First-principles data

Experiment gives unstrained CuCl (F-43m) a highest zone-centre phonon of 166 cm⁻¹ (4.2 K, inelastic neutron scattering). At the GFN1-xTB (tight binding) level, zinc-blende CuCl (F-43m) (-1.5% biaxial strain in the (110) plane) (remark: without LO-TO splitting) shows a highest-frequency Γ mode without LO–TO splitting of 225 cm^-1.